r2SCAN gives Sc4CoGe8 (No. 25) a V/N of 17.7 A^3/atom.
r2SCAN gives Fe4Al3Ge (No. 47) a V/N of 12.8 A^3/atom.
r2SCAN+rVV10 predicts that anti-Ruddlesden–Popper Ca4As2O (I4/mmm) has a V/N of 22.4 A^3/atom.
r2SCAN gives Gd3YO6 (No. 148) a V/N of 15.6 A^3/atom.
r2SCANh gives tetragonal Ba2YTaO6 a V/N of 15.0 A^3/atom.
r2SCAN+U gives BaMgCrF7 (No. 14) a V/N of 12.9 A^3/atom.
r2SCAN predicts that Mn2Co5SiB2 (P4/mbm) has a V/N of 9.8 A^3/atom.
r2SCAN gives FePd7 (No. 139) a V/N of 14.7 A^3/atom.
r2SCAN+U predicts that Fe2P2O7 (No. 2) has a V/N of 11.2 A^3/atom. When it is measured, the volume is 11.12 Å³/atom (diffraction).
r2SCAN gives CsPO2F2 (No. 62) a V/N of 19.1 A^3/atom. In experiments on it, the volume is 19.26 Å³/atom (diffraction).
r2SCAN predicts that CaNi2Ga3 (Cmcm) has a V/N of 16.1 A^3/atom.
r2SCAN+rVV10 gives TlLaSe2 (No. 166) a V/N of 31.7 A^3/atom.
r2SCAN gives HfMn (Fd-3m) a V/N of 17.5 A^3/atom.
r2SCAN gives Lu2Ni2Al (Immm) a V/N of 17.5 A^3/atom.
r2SCAN gives Ba2La2CoTe2O12 (R-3) a V/N of 13.8 A^3/atom.
r2SCAN predicts that wolframite InTaO4 (P2/c) has a V/N of 12.1 A^3/atom. Experimentally, InTaO4 (P2/c) has a volume of 11.98 Å³/atom (diffraction).